Formula & Space group & Case & lab value & Theory & Remark & Bulk modulus B [GPa] \\
\hline
BaIn$_2$O$_4$ & R$\bar{3}$m, no. 166 & fixed BaBi$_2$O$_4$ cell & - & MACE-MPA-0+D3(BJ) (machine-learned potential) & - & 21 \\
B1 PuSb & - & - & bulk modulus 68 GPa & MACE-MPA-0 (machine-learned potential) & - & 48 \\
Al2B3As3Sb2 & Imm2 & - & - & PET-OMat-S (machine-learned potential) & - & 82 \\
HgScAu & P6$_3$/mmc, no. 194 & - & - & HSE06 & - & 98 \\
SnZnSe$_2$ & P3m1, no. 156 & - & - & PET-MAD-S 1.6+D3(BJ) (machine-learned potential) & - & 28 \\
SrLa$_2$Al$_2$Ge$_4$ & P$\bar{1}$, no. 2 & P$\bar{1}$-ordered & - & PET-MAD-S 1.6 (machine-learned potential) & - & 61 \\
KRb5Cu2Br4 & C2/m & on the lattice of KRb5Au2Br4 & - & r2SCAN & - & 12 \\
Sr$_2$TaPt$_4$Si$_3$ & P$\bar{4}$m2, no. 115 & - & - & r2SCAN & - & 136 \\
FeNi3Ag & Cmcm & - & - & PET-OMat-S (machine-learned potential) & - & 148 \\
YAgS2 & C2/m & - & - & PBEsol & - & 58 \\
La$_3$Cu$_2$Sn$_4$ & C2/m, no. 12 & - & - & PBEsol & - & 69 \\
FeNiCo$_{16}$ & C2/m, no. 12 & - & - & MACE-MPA-0 (machine-learned potential) & - & 194 \\
SrHSeBr & P6$_3$mc, no. 186 & - & - & PBEsol & - & 20 \\
CdGa2O4 & P-42m & - & - & r2SCAN & - & 101 \\
TiTa$_2$VS$_8$ & P2/m, no. 10 & - & - & r2SCAN+D3(BJ) & - & 45 \\
La$_2$GaTe & Cmcm, no. 63 & - & - & PBEsol & - & 56 \\
La$_3$Pt$_2$AuIn$_3$ & P$\bar{6}$2m, no. 189 & - & - & SevenNet-l3i5 (machine-learned potential) & - & 81 \\
Mo$_3$Se$_4$ & R$\bar{3}$m, no. 166 & - & - & rVV10 & not the ground state & 53 \\
Ti3Ag2 & I4/mmm & - & - & HSE06 & - & 118 \\
SrPt2SiGe & I4mm & - & - & HSE06 & - & 95 \\
ordered Cs$_{0.25}$Rb$_{0.75}$GdO$_2$ & R$\bar{3}$m, no. 166 & - & - & HSE06 & - & 81 \\
ordered Ga$_{1.5}$Al$_{1.5}$P$_2$N & P3m1, no. 156 & - & - & r2SCAN & - & 108 \\
CsUF$_6$ & R$\bar{3}$, no. 148 & - & - & HSE06 & - & 7 \\
TlAgCdS$_2$ & P2/c, no. 13 & - & - & PBEsol & - & 29 \\